First-principles data

When monoclinic TiTaVSi6 (P2) is calculated with DFT (r2SCAN), the volume is 13.7 A^3/atom.
We ran PET-OMat-S (machine-learned potential) on trigonal NiZnSn2 (P-3m1) (-0.5% biaxial strain in the (11-20) plane) and found that its volume is 19.6 A^3/atom.
We ran MACE-MPA-0 (machine-learned potential) on Ba2Te3 (I41md) and found that its stiffness matrix element C44 is 8.87 GPa, its Voigt-Reuss-Hill Poisson ratio ν_VRH is 0.307, its polycrystalline P-wave velocity is 2.841 km s⁻¹, its polycrystalline shear wave velocity is 1.499 km s⁻¹ and its Debye characteristic temperature from elastic data is 145.5 K.
When NiMoP (P-62m) is calculated with DFT-PBE (remark: doubtful: it includes the strain energy of another functional's geometry), the formation enthalpy is -0.25 eV per atom.
We ran MS2 on Ga4PAs2Sb (Amm2) and found that its calculated band gap is 0.00 eV.
When trigonal BaSr2Ti3O9 (P-3m1) (+0.5% biaxial strain in the (0001) plane) is calculated with DFT (r2SCAN), the energy relative to the unstrained structure is 0.611 meV per atom and the ⟨σ∥⟩ (tension positive) is 1.927 GPa.
When cubic Hf3WC4 (Pm-3m) (on the lattice of Nb3WC4) is calculated with revPBE, the electronic density of states near the Fermi level (within about 0.2 eV) is 0.274 states/eV per atom.
We ran DFT-PBEsol on monoclinic ZnV2O6 (C2) (+1% uniaxial strain along [001]) and found that its maximum first-shell bond length around vanadium is 1.662 Å.
We ran HSE06+D3(BJ) on Cd2AsI (R3m) and found that its calculated minimum vertical band gap is 0.536 eV.
When rhombohedral Pt3NiAl4 (R3) (-1% uniaxial strain along [1-100]) is calculated with DFT-PBEsol, the lattice parameter a is 6.761 Å, the lattice parameter c is 8.340 Å, the ρ_calc is 11.27 g/cc, the average nearest-neighbour interatomic distance is 2.507 Å, the shortest center-to-vertex distance in the Pt coordination polyhedron is 2.497 Å and the maximum first-shell bond length around platinum is 3.012 Å.
We ran PET-OMat-S (machine-learned potential) on orthorhombic HfTiOs2As2 (Amm2) and found that its G_VRH is 57.03 GPa and its E_VRH is 155.8 GPa.
We ran DFT-PBEsol on a 2D slab of C (+0.75% uniaxial strain in its plane, at right angles to a shortest lattice vector) and found that its energy relative to the unstrained structure is 1.423 meV per atom and its uniaxial stress (tension positive) is 2.557 N/m.
We ran PET-OMat-S (machine-learned potential) on CeZr (R-3m) and found that its volume is 25.6 A^3/atom.
When trigonal Ta2Mo4CN5 (P3m1) (-1% biaxial strain in the (0001) plane) is calculated with DFT-PBE, the lattice parameter a is 2.868 Å, the lattice parameter c is 17.36 Å, the ρ_calc is 11.12 g/cc, the average nearest-neighbour interatomic distance is 2.185 Å, the shortest center-to-vertex distance in the Ta coordination polyhedron is 2.206 Å and the maximum first-shell bond length around tantalum is 2.234 Å.
We ran MACE-MPA-0 (machine-learned potential) on Ta6TiSiC4 (P-6m2) and found that its volume is 13.2 A^3/atom.
We ran DFT-PBEsol on trigonal YScInN3 (P3m1) and found that its K0 is 186 GPa.
When Mg4Se3Te (P3m1) is calculated with mBJ, the orientationally averaged effective hole mass (harmonic average) is 0.634 m_e.
We ran DFT-PBE on monoclinic C2GeSi (C2/m) and found that its shortest center-to-vertex distance in the Ge coordination polyhedron is 2.085 Å and its maximum first-shell bond length around germanium is 2.085 Å.
Measurements on unstrained Ga2PAs (alloy, F-43m) find a band gap of 2.0 eV (300 K). When tetragonal Ga2PAs (P-4m2) (on the lattice of In2PAs) is calculated with DFT-PBEsol, the calculated band gap is 0.00 eV.
We ran DFT-PBEsol on rhombohedral Zr5C2N3 (R-3m) (+1.5% biaxial strain in the (0001) plane) and found that its electronic density of states near the Fermi level (within about 0.2 eV) is 0.252 states/eV per atom, its energy relative to the unstrained structure is 8.588 meV per atom and its ⟨σ∥⟩ (tension positive) is 7.464 GPa.
When monoclinic Ca5Zn2O7 (C2/m) is calculated with DFT-PBEsol, the CBM effective mass is 0.40 m_e.
When Ga2AlN3 (alloy, P63mc) is measured, the band gap is 4.09 eV (film, photoluminescence peak). We ran r2SCAN+D4 on trigonal Ga2AlN3 (P3m1) and found that its calculated band gap is 2.84 eV.
We ran PET-OMat-S+D3(BJ) (machine-learned potential) on MgSn2O3 (P21/m) (+2.4% uniaxial strain along [010], other dimensions held) and found that its energy relative to the unstrained structure is 3.495 meV per atom and its σ_uniaxial (tensile > 0) is 2.633 GPa.
When hexagonal AlBNAs (P-6m2) (+1% biaxial strain in the (0001) plane) is calculated with LDA (VWN), the CBM effective mass is 0.25 m_e.